Computed values

compound & symmetry & case & experiment & theory & result \\
\hline
Li4TiCO6 & C2 & - & - & DFT-HSE06 & theoretical smallest direct gap 6.115 eV \\
3C-SiC & F-43m, no. 216 & -1.2% uniaxial strain along [001] & unstrained SiC (F-43m): volume = 10.35 Å³/atom (diffraction) & WC & volume 10.3 Å³ per atom \\
BaCo2Cr2O8 & R-3, no. 148 & - & - & DFT-r2SCAN & largest spin moment on one atom 1.880 μB \\
Cd2C & Fm-3m, no. 225 & - & - & PET-MAD-S 1.6 (machine-learned potential) & bulk modulus 97 GPa \\
fluorite-type SnO2 & Fm-3m, no. 225 & - & SnO2 (rutile, P42/mnm): formation enthalpy = -138.8 kcal/mol, or -2.006 eV/atom & LAK & formation energy -1.70 eV per atom \\
VSe & Cmcm & +1.5% shear strain between [010] and [001] & - & RPBE & largest spin moment on one atom 2.224 μB \\
Nb4ZrN5 & R-3m, no. 166 & on the lattice of Nb4TaN5 & - & DFT (LDA) & density of states within about 0.2 eV of the Fermi level 0.452 states/eV per atom \\
PtPdNi2Ge4 & Pm, no. 6 & +0.75% biaxial strain in the (001) plane & - & MACE-MPA-0 (machine-learned potential) & volume 15.4 Å³ per atom \\
B2 RuAl & Pm-3m, no. 221 & on the lattice of RuGa & unstrained RuAl (Pm-3m): bulk modulus = 208 GPa & DFT-r2SCAN & bulk modulus 207 GPa \\
RuNiSi4 & R-3m, no. 166 & - & - & PET-OMat-S (machine-learned potential) & volume 14.3 Å³ per atom \\
NiZn4 & I4/mmm & - & - & DFT-PBEsol & formation energy 0.14 eV per atom \\
BaGeCO & P3m1, no. 156 & - & - & DFT (LDA) & formation energy -0.73 eV per atom \\